* ScAu2 (space group I4/mmm, #139): MS2 atomic volume 18 Å^3/atom
* BeI2 (beryllium diiodide) (space group I41/acd, #142): DFT (PBEsol) atomic volume 34 Å^3/atom [experiment: volume = 33.01 Å³/atom (diffraction)]
* alpha-sodium metathioantimonite: BEEF-vdW atomic volume 25 Å^3/atom [experiment: NaSbS2 (P-1): volume = 23.95 Å³/atom (diffraction)]
* 211 MAX phase Ta2AlC: r2SCAN-L atomic volume 14 Å^3/atom
* Sc5Si3 (space group P63/mcm, #193): BEEF-vdW atomic volume 20 Å^3/atom
* Mn3Al2Si3O12 (space group Ia-3d, #230): HSE06+D3 (remark: D3 may have made this false) atomic volume 10 Å^3/atom [experiment: volume = 9.78 Å³/atom (205 K, diffraction)]
* Na2Ti2As2O (space group I4/mmm): rVV10 atomic volume 18 Å^3/atom
* Cu3Au-type ScPt3: r2SCAN meta-GGA atomic volume 16 Å^3/atom [experiment: volume = 15.45 Å³/atom (diffraction)]
* rocksalt lithium fluoride: SCAN atomic volume 8 Å^3/atom [experiment: volume = 8.17 Å³/atom (diffraction)]
* beta-germanium(IV) sulfide (space group P21/c, #14): HSE06+D3 atomic volume 25 Å^3/atom [experiment: volume = 25.78 Å³/atom (diffraction)]
* Pb2MnO4 (space group P-421c): r2SCAN meta-GGA atomic volume 15 Å^3/atom [experiment: volume = 14.98 Å³/atom (diffraction)]
* YFe3 (space group R-3m): HSE06 hybrid DFT atomic volume 17 Å^3/atom
* AgCd2GaS4 (space group Pmn21): AM05 atomic volume 23 Å^3/atom [experiment: volume = 23.30 Å³/atom (293 K, diffraction)]
* ZB gallium(III) arsenide: optB86b-vdW atomic volume 23 Å^3/atom [experiment: volume = 22.59 Å³/atom (diffraction)]
* hexagonal Na3Sb (space group P63/mmc): vdW-DF2 atomic volume 30 Å^3/atom [experiment: volume = 29.48 Å³/atom (diffraction)]
* Ti2GaN MAX phase: vdW-DF3-opt2 atomic volume 13 Å^3/atom